Calculated properties

As measured, PtNb3 (Pm-3n) has a volume of 17.16 Å³/atom (diffraction). HISS gives Cr3Si-type PtNb₃ a cell volume per atom of 17.0 Å³/atom.